* K5RbO3 (R-3m, no. 166): DFT-r2SCAN mass per unit volume 2.61 g/cm^3, decomposition energy ΔE_d (compound minus competing phases) 12 meV atom⁻¹, cohesive energy 2.64 eV/atom
* AcBr3 (R-3, no. 148): r2SCAN+D4 volume per atom 43.3 Å^3/atom [experiment: AcBr3 (P63/m): volume 33.06 Å³/atom (diffraction)]
* KMgBe3F9 (R3): r2SCAN0 calculated E_gap 11.06 eV
* V2NaF6 (P312, no. 149): r2SCAN+U maximum atomic magnetic moment μ_max 2.20 μ_B, magnetization 0.55 T, E(lowest non-FM order) − E(FM) 7 meV per magnetic atom
* Co4MnPr (F-43m, no. 216): DFT-r2SCAN mass per unit volume 8.14 g/cm^3, Fermi-level density of states 1.18 per eV per atom
* CuB6S3 (F4132, no. 210): r2SCANh magnetization M 0.00 μ_B/atom
* NbScEu2O6 (C2/m, no. 12): DFT-r2SCAN maximum atomic magnetic moment μ_max 6.63 μ_B, magnetization 0.00 T, E(lowest non-FM order) − E(FM) -1 meV per magnetic atom
* VIr2Be (Fm-3m): DFT-r2SCAN mass per unit volume 14.75 g/cm^3, cohesive energy 6.23 eV/atom, Fermi-level density of states 0.78 per eV per atom
* Ru5LaAs3 (Cmcm, no. 63): DFT-r2SCAN magnetization M 0.00 μ_B/atom
* CrB3O6 (P63/mmc): DFT-r2SCAN calculated E_gap 3.15 eV
* TaLu3O7 (P21/c, no. 14): r2SCANh ΔE_f -3.70 eV/atom
* double perovskite MoCrSr2O6 (Fm-3m, no. 225): DFT-r2SCAN volume per atom 11.9 Å^3/atom
* LaOI (P4/nmm, no. 129): r2SCAN+rVV10 mass per unit volume 5.94 g/cm^3, decomposition energy ΔE_d (compound minus competing phases) -183 meV atom⁻¹, cohesive energy 5.95 eV/atom
* SnPbF6 (R-3, no. 148): DFT-r2SCAN calculated E_gap 5.73 eV
* Al4MoBaGe2 (P4/mmm, no. 123): DFT-r2SCAN mass per unit volume 4.90 g/cm^3, cohesive energy 3.92 eV/atom, Fermi-level density of states 0.19 per eV per atom
* Bi2GeO5 (Cmc21): r2SCAN+rVV10 magnetization M 0.00 μ_B/atom